Crystal  Space group  System  Method  Result  measured
WO3  Pm-3m  -  r2SCAN meta-GGA  lattice parameter a 3.808 Å; mass density 6.973 g/cm3; mean nearest-neighbour (NN) spacing 1.904 Å; mean separation ⟨d⟩ between oxygen and its 2 closest neighbors 1.904 Å  a = 3.772 Å (powder); WO3 (P21/c): density = 7.16 g/cm³
Heusler Co2MnSi  Fm-3m  (110) surface, 3.9 Å film  r2SCAN meta-GGA  density of states within about 0.2 eV of the Fermi energy 0.713 states/eV per atom; spin polarization near the Fermi level -17.07 %; largest atomic spin magnetic moment 3.534 μB  -
Sr2HfO4  Pbam, No. 55  -  DFT (PBE)  lattice parameter a 6.081 Å; b lattice parameter 10.35 Å; c-axis length 3.371 Å  -
tungsten trisulfide  P4/ncc, No. 130  two-dimensional crystal, 1 layer  DFT-LDA  electron affinity (EA) 4.8 eV  -
La4AgHgCu2Sb8  I-42m, No. 121  -  DFT (PBEsol)  V/N 25 Å^3/atom  -
Cr4Mo3WN8  P-3m1, No. 164  -  PET-OMat-S (machine-learned potential)  incompressibility 270 GPa  -
kyanite (Al2SiO5)  P-1  -  MACE-MPA-0+D3(BJ) (machine-learned potential)  heat of formation -3.2 eV per atom  formation enthalpy = -2594.3 kJ/mol (kyanite, 298 K)
BiSbTe3  -  substitutional manganese on the bismuth site in a sheet, 1 in 4  r2SCAN meta-GGA  total magnetic moment per cell 4 μB; largest atomic spin magnetic moment 3.926 μB  -